{"compound": "LiNaO", "space_group": "F4̄3m", "method": "HSE06@PBE", "calculated direct band gap [eV]": 4.473}
{"compound": "Co6TaGeSi", "space_group": "P-6", "method": "DFT-LDA", "remark": "doubtful: it includes the strain energy of another functional's geometry", "ΔHf [eV per atom]": -0.2}
{"compound": "MnSe", "space_group": "R-3m", "system": "+2% biaxial strain in the (11-20) plane", "method": "DFT-LDA", "remark": "doubtful: the gap is so narrow that the bands may be inverted", "electron band mass [mₑ]": 1.08}
{"compound": "Ta3SbO10", "space_group": "Pm", "method": "GGA-PBE", "V/N [Å3/atom]": 14}
{"compound": "SiO₂", "space_group": "P3₁21", "system": "external pressure of 9 GPa", "measured": "SiO2 (quartz, P3121) at ambient pressure: band gap = 9.0 eV (approximate)", "method": "HSE03", "calculated electronic band gap [eV]": 7.8}
{"compound": "NbHfC₂", "space_group": "P4/mmm", "system": "under biaxial strain of +3% in the (001) plane", "method": "GGA-PBE", "V/N [Å3/atom]": 12}
{"compound": "ordered Hf₀.₅Ti₀.₅N", "space_group": "P6̄m2", "method": "GGA-PBE", "ΔHf [eV per atom]": -1.6}
{"compound": "GeSiCSn", "space_group": "Cm", "system": "at 10 GPa", "method": "DFT-LDA", "V/N [Å3/atom]": 16}
{"compound": "hcp Hf", "space_group": "P6₃/mmc", "measured": "volume = 22.35 Å³/atom (diffraction)", "method": "GGA-PBEsol", "V/N [Å3/atom]": 22}
{"compound": "LiZnAuSn", "space_group": "F-43m", "system": "at 4.5 GPa", "method": "optB86b-vdW", "density of states within about 0.2 eV of the Fermi energy [states/eV per atom]": 0.232, "average band velocity magnitude at EF [10⁵ m/s]": 10.72}
{"compound": "ordered Ga₀.₅Al₀.₅Sb", "space_group": "P4̄m2", "system": "uniaxial strain ∥ [110]: +3%", "method": "DFT-LDA", "remark": "without LO-TO splitting", "top zone-centre optical mode [cm-1]": 328}
{"compound": "ordered SnSe₀.₅S₁.₅", "space_group": "R3̄m", "method": "GGA-PBEsol", "VRH shear modulus G [GPa]": 25.60, "E_VRH [GPa]": 63.23, "elastic stiffness c11 [GPa]": 74.92, "elastic stiffness c12 [GPa]": 21.64, "elastic stiffness c13 [GPa]": 19.74}
{"compound": "BN", "system": "sheet", "method": "r²SCAN", "E_vac − E_CBM [eV]": 0.8}
{"compound": "KNbO3", "space_group": "Amm2", "system": "+4.5% shear strain between [001] and [010]", "method": "GGA-PBE", "remark": "doubtful", "lowest zone-center optical phonon frequency (negative if imaginary) [cm-1]": -55.19}
{"compound": "ordered Sc₀.₅In₀.₅N", "space_group": "C2/m", "system": "under biaxial strain of +2% in the (001) plane", "method": "GGA-PBEsol", "unit-cell parameter a [angstrom]": 17.06, "cell length b [angstrom]": 3.295, "cell length c [angstrom]": 5.535, "density ρ [g/cm³]": 6.388, "average nearest-neighbor distance [angstrom]": 2.254, "smallest first-neighbour distance of indium [angstrom]": 2.257}
{"compound": "Ga₂Pt", "space_group": "I4/mcm", "method": "PET-MAD-S 1.6 (machine-learned potential)", "ΔHf [eV per atom]": -0.5}
{"compound": "GaHg₂AgS₄", "space_group": "Pmn2₁", "method": "GGA-PBEsol", "density ρ [g/cm³]": 6.282, "average nearest-neighbor distance [angstrom]": 2.391, "unit-cell parameter a [angstrom]": 8.097, "cell length b [angstrom]": 6.955, "cell length c [angstrom]": 6.638, "mean distance between the mercury site and the 4 closest atoms [angstrom]": 2.550}
{"compound": "TiCsOSe", "space_group": "Pmm2", "method": "DFT-LDA", "average band velocity magnitude at EF [10⁵ m/s]": 2.140, "max. atomic spin moment ms [μ_B]": 0.359}
{"compound": "TaNbMo4P6", "space_group": "Cm", "system": "-3% biaxial strain in the (100) plane", "method": "r²SCAN", "total energy per atom referenced to zero strain [meV atom⁻¹]": 37.09, "mean in-plane stress σ∥ (positive = tensile) [GPa]": -13.52}
{"compound": "B2 AuY", "space_group": "Pm-3m", "method": "GGA-PBE", "elastic stiffness c44 [GPa]": 33.52, "polycrystalline Poisson's ratio ν (Hill average)": 0.330, "vL (polycrystal) [km/s]": 3.564, "polycrystalline transverse sound velocity [km/s]": 1.794, "θD from the mean sound velocity [K]": 209.3}
{"compound": "ordered Sc₀.₄In₀.₂Al₀.₄N", "space_group": "R3̄m", "method": "GGA-PBE", "calculated electronic band gap [eV]": 0.9}
{"compound": "Al₂Ga₃YN₆", "space_group": "Cm", "method": "r²SCAN", "electron band mass [mₑ]": 0.23}
{"compound": "ordered ZrS₀.₂₅Se₁.₇₅", "space_group": "C2", "method": "r²SCAN", "density ρ [g/cm³]": 3.897, "average nearest-neighbor distance [angstrom]": 2.506, "unit-cell parameter a [angstrom]": 12.63, "cell length b [angstrom]": 6.044, "cell length c [angstrom]": 12.05, "conventional unit-cell parameter β [degrees]": 118.4}
{"compound": "HgCuAgI₄", "space_group": "P222", "method": "HSEsol", "calculated direct band gap [eV]": 1.576}